First-principles data

At the DFT-r2SCAN level, orthorhombic PuCr2B6 in Immm shows a formation energy per atom of -0.57 eV per atom.
At the r2SCAN+U level, Na2NiF4 in Pbam (remark: the magnetic order is undecided) shows a highest magnetic moment on any atom of 1.74 Bohr magnetons, a spontaneous magnetization of 0.00 T and an energy of the lowest non-ferromagnetic order relative to the ferromagnetic state of -0.2 meV per magnetic atom.
According to r2SCAN+D4, rhombohedral As8O13 in R3m has a formation energy per atom of -1.27 eV per atom.
According to a constant relaxation time in r2SCAN, rhombohedral K3Au3P2 in R-3m (temperature: 600, doping: 19) has a thermoelectric power from the band structure alone for 10¹⁹ electrons/cm³ at 600 K of -401 uV/K and a Seebeck coefficient at 600 K and a hole concentration of 10¹⁹ cm⁻³ in the constant relaxation time approximation of 511 uV/K.
According to harmonic phonons (r2SCAN+U, with PBEsol+U's Born charges), orthorhombic LiCo2AlO4 in Cmmm (element: Li) has a lowest ω_opt(Γ) (r2SCAN+U, < 0 if imaginary) of 155 cm^-1, a r2SCAN+U wavenumber of the highest optical mode at Γ excluding the non-analytical term of 617 cm^-1, a wavenumber of the softest cell-doubling mode from r²SCAN+U (negative when imaginary) of 100 cm^-1, a lowest phonon frequency ω_min in r2SCAN+U (negative if imaginary, otherwise set to 0) of 0 cm^-1, a maximum phonon frequency (r2SCAN+U) of 687 cm^-1 and a r²SCAN+U mean phonon frequency ⟨ω⟩ of 363 cm^-1.
At the G0W0 with spin-orbit coupling level, hexagonal NaSnAs in P6_3mc shows a calculated electronic band gap of 1.19 eV. As measured, it has a band gap of 0.65 eV (powder, diffuse reflectance).
At the DFT-r2SCAN level, Li2Hg2In in P4/mbm shows a ρ of 8.80 g cm⁻³, an atomization energy per atom of 1.61 eV per atom and a density of states at the Fermi energy of 0.317 per eV per atom.
At the vdW-DF3-opt2 level, CdBe3Te4 in I-42m shows an atomic volume of 25.1 Å^3/atom.
At the DFT-r2SCAN level, rhombohedral RbTaF6 in R-3 (remark: without LO-TO splitting) shows a highest optical phonon frequency at Γ of 687 cm^-1.
According to DFT-r2SCAN, tetragonal MoNi4 in I4/m has a magnetic moment of 0.00 μB/atom.
According to r2SCAN+rVV10, tetragonal SmAuSb2 in P4/nmm has a ρ of 9.98 g cm⁻³, a formation energy with respect to competing phases of 43 meV atom⁻¹ and a density of states at the Fermi energy of 0.27 per eV per atom.
At the DFT-r2SCAN level, β-PbO2 in P42/mnm shows a luminous transmittance in daylight (200 nm film) of 6 %.
At the DFT-r2SCAN level, orthorhombic BaPbTi2O6 in Amm2 shows a ρ of 6.95 g cm⁻³, a formation energy with respect to competing phases of 7 meV atom⁻¹ and an atomization energy per atom of 6.10 eV per atom.
At the r2SCAN+rVV10 level, trigonal Ga2Sb2Te5 in P3m1 shows a ρ of 5.89 g cm⁻³ and an atomization energy per atom of 2.93 eV per atom.
According to DFT-r2SCAN, orthorhombic Ca2PbN in Cmcm has a magnetic moment of 0.00 μB/atom.
According to r2SCAN, of the electrons alone, orthorhombic PbMgSe2 in Pmn2_1 has an optical refractive index of 3.134 and a linear birefringence of 0.494.